Computed values

When avicennite (dithallium trioxide) is calculated with HSE06, corrected for spin-orbit coupling, the calculated smallest valence-to-conduction band separation at the same k-point is 0.29 eV. Experimentally, Tl2O3 (Ia-3) has a band gap of 1.4 eV (degenerate n-type).

When La2MgTiO6 [P21/c] is calculated with r2SCAN+rVV10, the volume is 12 A^3/atom. As measured, it has a volume of 12.10 Å³/atom (diffraction).

When hexagonal rhenium tetraboride [P63/mmc] is calculated with PBE+D3, the polycrystalline shear modulus G is 236 GPa, the tensile modulus (isotropic) is 570 GPa, the aggregate Poisson's ratio is 0.207, the C11 is 597 GPa, the C12 is 133 GPa and the C13 is 123 GPa.

When monoclinic lanthanum oxysulphate [C2/c] is calculated with BLYP, the longitudinal sound speed cl is 5.19 km s⁻¹, the transverse speed of sound is 2.58 km s⁻¹ and the Debye temperature (ΘD) is 351 K. Experimentally, La2O2(SO4) (C2/c) has a Debye temperature of 360 K (powder, calorimetric, common value for Y, La, Eu compounds, ±50 K).